formula & symmetry & theory & log moment slope with log volume & hydrostatic bulk modulus [GPa] & observed \\
\hline
Sn$_2$PdTi$_6$ & P-62m, no. 189 & r²SCAN & 4.09 & 114 & - \\
Y2CoZn16 & R3m & r²SCAN & 0.55 & 95.6 & - \\
Hf6FeZn2 & P-62m & r²SCAN & 5.15 & 110 & - \\
Al$_2$InTi$_9$ & P4/mmm, no. 123 & r²SCAN & 7.23 & 101 & - \\
ZnPd$_4$ & R-3m, no. 166 & r²SCAN & 0.41 & 170 & - \\
CoFe$_2$Zr$_3$ & P4/mmm, no. 123 & r²SCAN & 4.73 & 89.8 & - \\
Ca2MnAl2Si3O12(OH) & P21/m & r2SCAN+U & 0.07 & 128 & - \\
Pt$_5$Rh$_4$Co & Pmmm, no. 47 & r²SCAN & 4.60 & 249 & - \\
Ir$_2$CrTiB$_2$ & P-62m, no. 189 & r²SCAN & 2.36 & 266 & - \\
orthorhombic chromium monoboride & - & r²SCAN & 7.44 & 282 & bulk modulus = 269 GPa (powder, X-ray diffraction under hydrostatic compression) \\
Mn$_3$Cr$_2$C$_2$ & C2/c, no. 15 & r²SCAN & 1.61 & 144 & - \\
Rh$_9$Mn$_2$Cr & P4/mmm, no. 123 & r²SCAN & 1.17 & 224 & - \\